## B11 CuTi, (1 0 1) face, 8.3 Å thick film
BLYP results
work function: 3.9 eV

## C (carbon) (#166), 2D sheet, layer count 3
r2SCAN+rVV10 results
remark: doubtful
work function: 4.3 eV
observed: C (graphene monolayer, P63/mmc): work function = 4.4 eV (monolayer, UPS)

## CaSb2 (calcium diantimonide) (#11), (0 1 0) face, 10.7 Å thick film
PBE results
work function: 4.0 eV

## beta-Sn-type indium(III) antimonide, (1 0 0) face, 11.6 Å thick film
LDA results
work function: 4.5 eV
observed: InSb (zinc blende, F-43m): work function = 4.77 eV

## N2NbTa (#44), (1 0 0) face, 8.9 Å thick film
vdW-DF-C09 results
work function: 4.0 eV

## Bi2NiPd (#164), (10-10) face, 11.0 Å thick film
PBE results
work function: 4.2 eV

## Ga2Zr (#65), (0 1 0) face, 19.5 Å thick film
PBE results
work function: 3.9 eV

## C2GeSi2Sn (#119), (1 0 0) face, 6.9 Å thick film
r2SCAN+rVV10 results
work function: 4.6 eV